Calculated properties

| Compound | Space group | System | expt. | Method | Remark | Computed minimum direct band gap [eV] |
|---|---|---|---|---|---|---|
| Ru4GeSi3 | R3 | biaxially strained by -1.5% in the (0001) plane | - | DFT (PBE) | - | 0.243 |
| In4TeSeS2 | P3m1 | - | - | PBE0 | - | 1.659 |
| Y2Sc5AlN8 | C222 | - | - | HSE06 hybrid DFT | - | 1.203 |
| ZnCd2WN4 | Pc | +0.75% biaxial strain in the (001) plane | - | PBE0@PBE | - | 3.318 |
| GeSnS2Se2 | P3m1 | - | - | LAK | - | 0.691 |
| zhangpeishanite (BaFCl) | - | - | - | GLLB-SC | - | 9.505 |
| PtTe2 | - | sheet | - | DFT (PBE) | - | 1.024 |
| InBN2 | Aem2 | - | - | PBE0@PBE | - | 3.809 |
| Y3Sc4N7 | C2/m | C2/m order with 43% unlike pairs | - | r2SCAN meta-GGA | - | 1.073 |
| Na6SbBi | P-6m2 | +2% uniaxial strain along [0001], other dimensions held | - | DFT-LDA | doubtful: the gap is so narrow that the bands may be crossed or inverted | 0.067 |
| cubic zirconium oxide sulfide | - | - | - | r2SCAN meta-GGA | - | 3.496 |
| InGa3Te4 | P3m1 | - | - | HSE06@PBE | - | 1.019 |
| clausthalite (lead monoselenide) | - | initial space group R3m | smallest direct gap 0.29 eV (rocksalt, 300 K, direct) | HSEsol | - | 0.674 |
| InAlSb2 | Pmn21 | - | - | DFT (PBE) | - | 0.475 |
| Na2SbNbO6 | P4/mmm | - | - | HSEsol | - | 3.315 |
| WMoS4 | P-6m2 | biaxially strained by -1% in the (0001) plane | unstrained Mo0.5W0.5S2 (alloy, 2H, P63/mmc): smallest direct gap 1.94 eV (80 K, reflectance spectroscopy) | HSE06 hybrid DFT | - | 2.289 |
| Cu2H2OS | Pm | - | - | PBEsol+U | - | 0.438 |
| InGaAl2O6 | R3 | uniaxially strained by -1.5% along [11-20] | - | HSE06@PBE | - | 4.532 |
| Sn3Ge3N8 | Pm | biaxially strained by -3% in the (001) plane | - | PBE0@PBE | - | 2.757 |
| MgHgSe2 | R3m | - | - | r2SCAN meta-GGA | - | 0.636 |
| Sr2HfSnO6 | P4/mmm | - | - | HSE06@PBE | - | 4.828 |
| Mg3Hg2ZnSe6 | P3m1 | - | - | rVV10+SOC | doubtful: the gap is so narrow that the bands may be crossed or inverted | 0.141 |
| Al5P4As | I-4 | - | - | HSE06@PBE | - | 2.657 |
| RbAgO | I4/mmm | -1.5% biaxial strain parallel to (001), zero out-of-plane strain | - | rSCAN | - | 1.935 |